Simulation summary

| Compound | Space group | Functional | Remark | Result | expt. |
|---|---|---|---|---|---|
| Ag3 Se4 Ta1 | P$\bar{4}$3m, cubic | r2SCAN+rVV10 | - | highest phonon frequency 255 cm-1; highest longitudinal phonon frequency at gamma 255 cm-1; mean phonon frequency 132 cm-1; Debye temperature of the mean phonon frequency 254 K; widest phonon gap 45 cm-1; zero point energy 24.6 meV/atom | - |
| Bi1 O6 Sr2 V1 | Cmc2$_{1}$, orthorhombic | r2SCAN meta-GGA | - | highest phonon frequency 875 cm-1; highest longitudinal phonon frequency at gamma 875 cm-1; mean phonon frequency 318 cm-1; Debye temperature of the mean phonon frequency 611 K; widest phonon gap 223 cm-1; zero point energy 59.2 meV/atom | - |
| Ni1 O6 Ru1 Sr1 | C2, monoclinic | r2SCAN+U | has imaginary modes; may be too low, without LO-TO splitting | highest phonon frequency 710 cm-1 | - |
| Co3 Ni4 | I4/mmm, tetragonal | r2SCAN meta-GGA | - | highest phonon frequency 293 cm-1; mean phonon frequency 207 cm-1; Debye temperature of the mean phonon frequency 397 K; widest phonon gap 0 cm-1; zero point energy 38.5 meV/atom; isochoric specific heat at 298 K 0.389 J/(g K) | - |
| α-Li$_{2}$Te$_{2}$O$_{5}$ | - | r2SCAN+rVV10 | - | highest phonon frequency 818 cm-1; highest longitudinal phonon frequency at gamma 818 cm-1; mean phonon frequency 354 cm-1; Debye temperature of the mean phonon frequency 680 K; widest phonon gap 10 cm-1; zero point energy 65.9 meV/atom | - |
| P1 S1 Sm1 | Pnma, orthorhombic | r2SCAN meta-GGA | - | highest phonon frequency 430 cm-1; mean phonon frequency 211 cm-1; Debye temperature of the mean phonon frequency 404 K; widest phonon gap 47 cm-1; zero point energy 39.2 meV/atom; isochoric specific heat at 298 K 0.317 J/(g K) | - |
| ordered Mg$_{0.5}$Zn$_{0.5}$Se | Cm, monoclinic | r2SCAN+rVV10 | - | highest phonon frequency 340 cm-1; highest longitudinal phonon frequency at gamma 340 cm-1; mean phonon frequency 174 cm-1; Debye temperature of the mean phonon frequency 335 K; widest phonon gap 53 cm-1; zero point energy 32.4 meV/atom | - |
| Ba1 O3 Zr1 | I4/mcm, tetragonal | r2SCAN meta-GGA | - | highest phonon frequency 799 cm-1; mean phonon frequency 279 cm-1; Debye temperature of the mean phonon frequency 536 K; widest phonon gap 148 cm-1; zero point energy 51.9 meV/atom; isochoric specific heat at 298 K 0.377 J/(g K) | Ba1 O3 Zr1 (Pm-3m): Debye temperature = 544 K (from elastic constants, ultrasonic pulse echo) |
| YZnF5 | C2/c | r2SCAN meta-GGA | - | highest phonon frequency 621 cm-1; highest longitudinal phonon frequency at gamma 621 cm-1; mean phonon frequency 249 cm-1; Debye temperature of the mean phonon frequency 478 K; widest phonon gap 0 cm-1; zero point energy 46.3 meV/atom | - |
| clinopyroxene CaMnGe$_{2}$O$_{6}$ | - | r2SCAN+U | - | highest phonon frequency 887 cm-1; highest longitudinal phonon frequency at gamma 866 cm-1; mean phonon frequency 370 cm-1; Debye temperature of the mean phonon frequency 711 K; widest phonon gap 157 cm-1; zero point energy 68.9 meV/atom | - |
| AgC$_{12}$N$_{2}$H$_{8}$Cl | C2, monoclinic | r2SCAN+rVV10 | - | highest phonon frequency 3163 cm-1 | - |
| Al1 Rh1 Y4 | F$\bar{4}$3m, cubic | r2SCAN meta-GGA | - | highest phonon frequency 241 cm-1; mean phonon frequency 131 cm-1; Debye temperature of the mean phonon frequency 252 K; widest phonon gap 29 cm-1; zero point energy 24.4 meV/atom; isochoric specific heat at 298 K 0.297 J/(g K) | - |
| S2 Te1 Zn3 | Cc, monoclinic | r2SCAN meta-GGA | - | highest phonon frequency 330 cm-1; highest longitudinal phonon frequency at gamma 330 cm-1; mean phonon frequency 181 cm-1; Debye temperature of the mean phonon frequency 346 K; widest phonon gap 57 cm-1; zero point energy 33.6 meV/atom | - |
| aragonite-type EuCO$_{3}$ | - | r2SCAN meta-GGA | - | highest phonon frequency 1548 cm-1; highest longitudinal phonon frequency at gamma 1548 cm-1; mean phonon frequency 510 cm-1; Debye temperature of the mean phonon frequency 978 K; widest phonon gap 412 cm-1; zero point energy 94.8 meV/atom | - |
| Al8 La1 Mn4 | I4/mmm, tetragonal | r2SCAN meta-GGA | - | highest phonon frequency 380 cm-1; mean phonon frequency 228 cm-1; Debye temperature of the mean phonon frequency 437 K; widest phonon gap 0 cm-1; zero point energy 42.4 meV/atom; isochoric specific heat at 298 K 0.507 J/(g K) | - |
| Ge3 Ni2 O8 | C2/m, monoclinic | r2SCAN+U | - | highest phonon frequency 784 cm-1; mean phonon frequency 412 cm-1; Debye temperature of the mean phonon frequency 790 K; widest phonon gap 18 cm-1; zero point energy 76.6 meV/atom; isochoric specific heat at 298 K 0.499 J/(g K) | - |